Task: estimate the optB86b-vdW result for (NO2)7Sb8(PO2)F48 (Immm, orthorhombic).
Answer: volume 14 Å³/atom

Q: What does PBEsol give for the Nb-Rh-Au compound Nb6RhAu (Pm-3, cubic)?
A: The volume is 17 Å³/atom.

Task: estimate the r2SCAN result for Ca2Pt7AlAs3 (I-4m2).
Answer: volume 18 Å³/atom

Q: What does r2SCAN give for NdMgGa (P-62m)?
A: The volume is 24 Å³/atom.
In experiments on it, the volume is 24.05 Å³/atom (diffraction).